DFT results

MACE-MPA-0 (machine-learned potential) gives CoNb8 (I4/mmm) a formation enthalpy of 0.0 eV atom⁻¹.

DFT-r2SCAN predicts that Pb3CdTe4 (R-3m) (+2.4% biaxial strain in the (0001) plane, other dimensions held) has a computed band gap of 0.8 eV.

SevenNet-0 (machine-learned potential) gives PdSrF5 (Immm) (remark: doubtful: it relaxed to a cell whose proportions differ from the given one's by over 8%) a V/N of 18 Å^3/atom.

SCAN predicts that SnGe2 (P6222) has a V/N of 21 Å^3/atom.

DFT-PBEsol gives Nb2Hf2C3 (C2/m) a formation enthalpy of -0.8 eV atom⁻¹.

Experiment gives ZrPt (Pm-3m) a volume of 18.13 Å³/atom (diffraction). DFT-r2SCAN gives ZrPt (Pm-3m) a V/N of 19 Å^3/atom.

SG4 gives CdZn4SeTe4 (Imm2) (remark: doubtful) a low-frequency dielectric constant of 11.

DD-r²SCANH predicts that Pb2ZrTiO6 (P4/mmm) has a computed lowest direct bandgap of 2.979 eV and a median photon energy of the optical transitions of 7.210 eV.